Calculated properties

Crystal	Space group	Theory	Average volume per atom [Å³/atom]	observed
Ca4SnSBr2	Cccm	r2SCAN+rVV10	28.3	-
YBiTe₃	R3m, no. 160	rev-vdW-DF2	34.2	-
CsCoCrCl₆	F-43m, no. 216	r2SCAN+U	25.8	-
HoCuSb2	P4/nmm	r²SCAN	22.5	-
Hf₆TcBi₂	P-62m, no. 189	r²SCAN	22.0	-
Ca₂EuVO₆	R-3, no. 148	r²SCAN	12.8	-
Na₃PtSb	P2₁3, no. 198	r²SCAN	22.0	-
Hg₃S₂F₂	I2₁3, no. 199	GGA-PBE	21.2	volume 19.26 Å³/atom (diffraction)
Ca3AlSb3	Cmce	r2SCAN+rVV10	30.2	-
Sr2AlH4(BH4)2Cl	C2221	r²SCAN	14.0	-
Mn2ThSiF4	Cm	r2SCAN+U	17.0	-
MnFe₂B₃	P2₁/c, no. 14	r²SCAN	8.2	-